Simulation summary

Be2YN2Br (No. 187) | PET-OMat-S (machine-learned potential) | heat of formation: -0.87 eV/atom
HgPbSTe (No. 160) | PET-MAD-S 1.6 (machine-learned potential) | heat of formation: -0.32 eV/atom
Li3Al2GaO6 (No. 157) | PBE | heat of formation: -2.29 eV/atom
AuCuSn2 (R3) | r2SCAN | heat of formation: -0.06 eV/atom
Hf4NbC3N2 (No. 44) | PBEsol | heat of formation: -1.36 eV/atom
BiSbTe3 (No. 160) | PET-MAD-S 1.6+D3(BJ) (machine-learned potential) | heat of formation: -0.22 eV/atom
AlB2N3 (No. 156) | PET-MAD-S 1.6 (machine-learned potential) | heat of formation: -1.11 eV/atom
Na2TaNbO6 (No. 146) | MACE-MPA-0+D3(BJ) (machine-learned potential) | heat of formation: -2.74 eV/atom
In2PAs (R-3m) | PET-OMat-S (machine-learned potential) | heat of formation: -0.01 eV/atom
Ba2LaRuO6 (R-3) | PBEsol | heat of formation: -2.47 eV/atom
AlCu (No. 166) | PBEsol | heat of formation: -0.12 eV/atom; vs lab value: AlCu (C2/m): formation enthalpy -9.8 kcal/mol, or -0.212 eV/atom (298 K)
D023 ZrAl3 (No. 139) | LDA (remark: doubtful: it includes the strain energy of another functional's geometry) | heat of formation: -0.52 eV/atom; vs lab value: formation enthalpy -206.4 kJ/mol (D023 tetragonal (tI16), 298 K, solution calorimetry in liquid Al)
TiS2 (No. 122) | PET-MAD-S 1.6 (machine-learned potential) | heat of formation: -1.27 eV/atom; vs lab value: TiS2 (hexagonal, P-3m1): formation enthalpy -407.1 kJ/mol, or -1.406 eV/atom (298 K)
Sb2S3 (C2/m), sheet, 1 layer | MACE-MPA-0 (machine-learned potential) (remark: doubtful: it includes the strain energy of another functional's geometry) | heat of formation: -0.22 eV/atom
Sr2HfRuO6 (No. 87) | LDA | heat of formation: -2.98 eV/atom
Fe3CoNi4B4 (No. 38) | PET-OMat-S (machine-learned potential) | heat of formation: -0.26 eV/atom
Nb2MoWSe8, 2D sheet | rSCAN (remark: doubtful: it includes the strain energy of another functional's geometry) | heat of formation: -0.82 eV/atom
Li8PNH2 (No. 82) | PBEsol | heat of formation: -0.46 eV/atom
Mg2Cd2SeS3 (Cm) | PBE+D3(BJ) (remark: doubtful: it includes the strain energy of another functional's geometry) | heat of formation: -1.02 eV/atom
Pb2ZrTiO6 (No. 38) | LDA (remark: doubtful: it includes the strain energy of another functional's geometry) | heat of formation: -2.77 eV/atom
FeMoSi2 (No. 4) | PBE (remark: doubtful: it includes the strain energy of another functional's geometry) | heat of formation: -0.34 eV/atom
In2AlAsSb2 (No. 8) | PBE | heat of formation: -0.16 eV/atom
Pb3C2Sn (C2221) | PBE | heat of formation: 1.17 eV/atom
CdSiBi2 (I-42d) | PBE+D3(BJ) (remark: doubtful: it includes the strain energy of another functional's geometry) | heat of formation: 0.29 eV/atom